DFT results

When w-AlN (-0.5% biaxial strain in the (0001) plane) is calculated with GGA-PBEsol, the elastic constant C33 is 371.9 GPa, the elastic constant C44 is 108.9 GPa, the energy relative to the unstrained cell is 0.775 meV/atom, the mean in-plane stress, positive in tension is -2.313 GPa, the Poisson's ratio (Hill average) is 0.258 and the longitudinal speed of sound in a polycrystal is 10.60 km/s. When unstrained AlN (P63mc) is measured, the Poisson's ratio is 0.237 (ceramic) and the longitudinal speed of sound is 10800 m/s. When unstrained AlN (hexagonal, P63mc) is measured, the C44 is 123 GPa (single crystal, extracted by fitting measured SAW data, surface acoustic wave velocities). When unstrained AlN (wurtzite, P63mc) is measured, the C33 is 389 GPa (298 K).
When titanium tantalum germanide (TiTaGe2) (P4/mmm, tetragonal) is calculated with GGA-PBEsol, the resistivity times mean free path, ρλ (mean over directions) is 12.66 10⁻¹⁶ Ω m², the resistivity times mean free path, ρλ (in the basal plane) is 13.08 10⁻¹⁶ Ω m², the resistivity times mean free path, ρλ (along c) is 11.89 10⁻¹⁶ Ω m², the Poisson's ratio (Hill average) is 0.331, the longitudinal speed of sound in a polycrystal is 4.895 km/s and the transverse speed of sound in a polycrystal is 2.459 km/s.
We ran PET-OMat-S (machine-learned potential) on zinc oxide (ZnO) (F-43m, cubic) (+1.5% biaxial strain in the (001) plane) and found that its volume is 12 Å³/atom. Measurements on unstrained ZnO (P63mc) find a volume of 11.90 Å³/atom (293 K, diffraction).
When SiC (P3m1) is calculated with PBE0@PBE, the calculated band gap is 2.0 eV. As measured, SiC (4H, P63mc) has a band gap of 3.25 eV (300 K).
We ran GGA-PBE on hcp Y (P6_3/mmc, hexagonal) and found that its density of states within about 0.2 eV of the Fermi level is 1.992 states/eV per atom and its mean Fermi velocity is 2.561 10⁵ m/s.
We ran GGA-PBEsol on LiBGeO4 (I-4, tetragonal) (at 3 GPa) and found that its change in volume is -2.976 %.
When Heusler AlRu2Nb (at 6 GPa) is calculated with PET-OMAD-S (machine-learned potential), the volume is 14 Å³/atom. Experiment gives AlRu2Nb (Fm-3m) at ambient pressure a volume of 14.43 Å³/atom (diffraction).
When intermetallic ZrCu2Al (Fm-3m, cubic) (on the lattice of ZrCu2In) is calculated with GGA-PBEsol, the mean distance to the nearest neighbour is 2.748 Å and the mean distance from the Al site to its 8 nearest neighbours is 2.748 Å.
When FeSi-type RuSi (P2_13, cubic) is calculated with PET-OMAD-S (machine-learned potential), the shear modulus (Hill average) is 90.75 GPa, the Young's modulus (Hill average) is 237.0 GPa, the elastic constant C11 is 285.2 GPa, the elastic constant C12 is 162.5 GPa, the elastic constant C44 is 118.0 GPa and the Poisson's ratio (Hill average) is 0.306.
We ran GGA-PBEsol on δ-TiH2 (Fm-3m, cubic) and found that its density of states within about 0.2 eV of the Fermi level is 0.562 states/eV per atom, its mean Fermi velocity is 1.948 10⁵ m/s, its Drude plasma energy (mean over directions) is 2.942 eV and its resistivity times mean free path, ρλ (mean over directions) is 10.73 10⁻¹⁶ Ω m².
We ran AM05 on tantalum niobium nitride (Ta2NbN3) (R32, rhombohedral) and found that its volume is 11 Å³/atom.
When magnesium zinc oxide (Mg3ZnO4) (Cm, monoclinic) is calculated with GGA-PBEsol, the density is 3.543 g/cm³, the mean distance to the nearest neighbour is 1.970 Å, the lattice constant a is 11.66 Å, the lattice constant b is 3.283 Å, the lattice constant c is 5.663 Å and the β of the conventional cell is 119.0 °.
We ran GW (G0W0 from LDA) on B1 CaS (at 3 GPa) and found that its calculated smallest direct gap is 4.894 eV. In experiments on CaS (NaCl structure, Fm-3m) at ambient pressure, the smallest direct gap is 5.34 eV (2 K, at X).
We ran vdW-DF-cx on hafnium molybdenum carbide (HfMoC2) (P-4m2, tetragonal) and found that its volume is 14 Å³/atom.
When intermetallic Al3In (Pm-3m, cubic) is calculated with PET-OMAD-S (machine-learned potential), the transverse speed of sound in a polycrystal is 1.958 km/s and the elastic Debye temperature is 248.3 K.
When Li2AuIn (F-43m) is calculated with GGA-PBEsol (remark: without LO-TO splitting), the highest zone-center phonon is 357 cm-1.